First-principles data

| compound | symmetry | case | measured | functional | remark | result |
|---|---|---|---|---|---|---|
| magnesium manganese telluride (MgMnTe2) | Cm | +1.5% uniaxial strain along [001] | - | GGA-PBEsol | - | average volume per atom 31.5 Å³/atom |
| antifluorite Li2O | - | +2.4% biaxial strain in the (110) plane | unstrained Li2O (antifluorite, Fm-3m): highest zone-centre phonon = 520 cm⁻¹ (powder, Raman spectroscopy) | rigid-ion Morse (force field) | without LO-TO splitting | highest phonon wavenumber at q = 0 (without LO–TO splitting) 541 cm^-1 |
| lithium osmium lead oxide (LiOsPb2O6) | Fm-3m | - | - | GGA-PBE | - | enthalpy of formation -1.21 eV atom⁻¹ |
| AlIn4NAs4 | Cm | - | - | r²SCAN | - | calculated density 5.585 g/cc; mean nearest-neighbor separation 2.408 Å; cell parameter a 13.67 Å; lattice constant b 4.029 Å; c 10.08 Å; cell angle beta (conventional cell) 121.0 deg |
| Mn2RhCoGe2 | P-6m2 | - | - | r²SCAN | doubtful: it includes the strain energy of another functional's geometry | enthalpy of formation -0.27 eV atom⁻¹ |
| PAsO4 | Cmcm | - | - | GGA-PBE | - | B_0 78 GPa |
| HfSi2CGe2 | P3m1 | - | - | GGA-PBEsol | - | average volume per atom 18.9 Å³/atom |
| ordered In0.5Al0.5N | P3m1 | - | - | GGA-PBEsol | without LO-TO splitting | highest phonon wavenumber at q = 0 (without LO–TO splitting) 755 cm^-1 |
| intermetallic W2IrPt | Pmm2 | - | - | PET-OMat-S (machine-learned potential) | - | frequency of the lowest Γ-point optical mode (negative values denote imaginary frequencies) 97.57 cm^-1 |
| ordered WS1.25Se0.75 | Pm | - | - | GFN1-xTB (tight binding) | doubtful | hole eff. mass (directional harmonic avg.) 1.123 m₀ |
| NbZrCSi | R3m | - | - | SevenNet-l3i5 (machine-learned potential) | - | B_0 169 GPa |
| titanium vanadium carbide (TiVC2) | R-3m | - | - | GGA-PBE | - | cell parameter a 3.000 Å; c 14.74 Å; calculated density 5.325 g/cc; mean nearest-neighbor separation 2.112 Å |
| β′-RuNb | - | -0.5% uniaxial strain along [110] | unstrained RuNb (P4/mmm): volume = 15.88 Å³/atom (diffraction) | SevenNet-0 (machine-learned potential) | - | average volume per atom 16.2 Å³/atom |
| Al2GaB3N6 | Cm | - | - | r2SCAN+D3(BJ) | - | computed bandgap 2.02 eV |
| cesium chromium fluoride (CsCrF5) | Pmc2_1 | - | - | r²SCAN | - | maximum local spin moment 1.960 Bohr magnetons |
| iridium cobalt nickel silicide (Ir2CoNi5Si8) | Pm | +1% uniaxial strain along [010] | - | DFT-LDA | - | density of states within about 0.4 eV of the Fermi energy 0.324 states/eV per atom |
| titanium iron boride (TiFe3B4) | Cmcm | - | - | GGA-PBE | - | maximum local spin moment 0.540 Bohr magnetons |
| CdI2-type HfS2 | - | -2% biaxial strain in the (0001) plane | - | DFT-LDA | - | average volume per atom 19.9 Å³/atom |
| ordered MgHf0.5Zr0.5O3 | P4/mmm | - | - | GGA-PBE | - | effective mass of electrons 0.23 m₀ |
| alpha-quartz SiO2 | - | +2.4% biaxial strain in the (0001) plane, other dimensions held | SiO2 (amorphous): electron mass = 0.5 m_e (film, tunnelling effective mass, thermally grown thin oxide, Fowler-Nordheim tunnelling) | PBEsol+D3(BJ) | - | effective mass of electrons 2.11 m₀ |
| La2TiRuO6 | P4/mmm | at 8 GPa | - | GGA-PBEsol | - | density of states within about 0.2 eV of the Fermi energy 0.286 states/eV per atom |
| NbBGe2 | R3m | at 5 GPa | - | GGA-PBE | - | density of states within about 0.2 eV of the Fermi energy 0.320 states/eV per atom; average band velocity magnitude at E_F 6.663 10⁵ m/s |
| yttrium thallium gallium selenide (YTl2GaSe4) | P2/m | - | - | PET-OMat-S (machine-learned potential) | - | B_0 38 GPa |
| MnNiSSe | - | sheet | - | r²SCAN | doubtful | work function Φ 4.23 eV |